We ran rVV10 on WMo3S8 [No. 44] and found that its unit-cell edge length a is 3.215 Å, its b lattice parameter is 24.87 Å and its cell parameter along the c axis is 5.569 Å.

When NbMnLiO4 [No. 95] is calculated with PBE, the unit-cell edge length a is 6.154 Å and the cell parameter along the c axis is 8.695 Å. Measurements on it find a = 6.186, c = 8.531 Å (powder, X-ray diffraction).

We ran PBE on Al5Nb [No. 182] and found that its unit-cell edge length a is 5.007 Å, its cell parameter along the c axis is 9.050 Å, its D_calc is 3.850 g/cm3, its mean nearest-neighbour (NN) spacing is 2.810 Å and its smallest interatomic separation is 2.808 Å.

When a Br-on-Te substitution (site 5 of 7) in GeBi2Sb2Te7 [No. 156] (1 in 21) is calculated with rev-vdW-DF2, the unit-cell edge length a is 4.384 Å, the cell parameter along the c axis is 23.44 Å, the ⟨dNN⟩ (dopant site, 6-fold coordination) is 3.231 Å and the ΔV_atom/V_atom is 0.622 %.

When TiHfSi4 [No. 38] is calculated with PBE, the unit-cell edge length a is 3.619 Å, the b lattice parameter is 3.616 Å and the cell parameter along the c axis is 14.11 Å.

We ran PBEsol on a Zn-on-Li substitution in MnLiAs [No. 129] (1 in 8) and found that its unit-cell edge length a is 4.065 Å, its cell parameter along the c axis is 5.995 Å, its ⟨dNN⟩ (dopant site, 10-fold coordination) is 2.774 Å and its ΔV_atom/V_atom is -0.556 %.

We ran rVV10 on Ge2SSe [No. 11] and found that its unit-cell edge length a is 4.488 Å, its b lattice parameter is 3.834 Å, its cell parameter along the c axis is 10.99 Å, its D_calc is 4.502 g/cm3, its mean nearest-neighbour (NN) spacing is 2.520 Å and its β (conventional cell) is 90.78 deg.

When Si substituting for Sb (next to 3 Ge and 1 Hg) in HgGeSb2 [R3m] (1 in 14) is calculated with PBEsol, the unit-cell edge length a is 4.409 Å, the cell parameter along the c axis is 21.91 Å, the ⟨dNN⟩ (dopant site, 4-fold coordination) is 2.487 Å and the ΔV_atom/V_atom is -2.736 %.

We ran PBEsol on diamond-cubic Ge and found that its unit-cell edge length a is 5.687 Å, its D_calc is 5.247 g/cm3, its mean nearest-neighbour (NN) spacing is 2.462 Å and its minimum interatomic distance excluding H atoms is 2.462 Å. When Ge (Fd-3m) is measured, a = 5.658 Å (diamond, table headed low temperature) and the density is 5.35 g/cm³ (diamond type).

When a C-on-F substitution in Li2F [No. 164] (1 in 9) is calculated with PBE, the unit-cell edge length a is 2.991 Å, the cell parameter along the c axis is 5.042 Å, the ⟨dNN⟩ (dopant site, 6-fold coordination) is 2.008 Å and the ΔV_atom/V_atom is 7.049 %.

When a Mo-on-Ti substitution in TiZr2HfSi4 [No. 6] (1 in 4) is calculated with r2SCAN, the unit-cell edge length a is 5.216 Å, the b lattice parameter is 3.746 Å, the cell parameter along the c axis is 6.843 Å, the ⟨dNN⟩ (dopant site, 7-fold coordination) is 2.686 Å and the ΔV_atom/V_atom is -0.536 %.

When an In-on-Ge substitution (site 3 of 3) in Ge3Si3N8 [No. 6] (1 in 6) is calculated with PBEsol, the unit-cell edge length a is 7.914 Å, the b lattice parameter is 3.017 Å, the cell parameter along the c axis is 7.917 Å, the ⟨dNN⟩ (dopant site, 4-fold coordination) is 2.019 Å and the ΔV_atom/V_atom is 3.377 %.

We ran PBE on an Al-on-Sn substitution (next to 2 Au and 4 Cu) in Sn4Cu3Au [No. 10] (1 in 16) and found that its unit-cell edge length a is 5.203 Å, its b lattice parameter is 4.233 Å, its cell parameter along the c axis is 7.331 Å, its ⟨dNN⟩ (dopant site, 6-fold coordination) is 2.658 Å and its ΔV_atom/V_atom is -1.383 %.

We ran r2SCAN on Ge3Si3C2 [No. 156] and found that its unit-cell edge length a is 3.543 Å and its cell parameter along the c axis is 11.85 Å.

We ran PBEsol on a Ta-on-vanadium substitution in FeRu2V [No. 225] (1 in 8) and found that its unit-cell edge length a is 5.935 Å, its ⟨dNN⟩ (dopant site, 8-fold coordination) is 2.615 Å and its ΔV_atom/V_atom is 1.367 %.

We ran r²SCAN+D3(BJ) on a Cu-on-Zn substitution in In2ZnS4 [No. 186] (1 in 6) and found that its unit-cell edge length a is 3.859 Å, its cell parameter along the c axis is 24.52 Å, its ⟨dNN⟩ (dopant site, 4-fold coordination) is 2.314 Å and its ΔV_atom/V_atom is -0.455 %.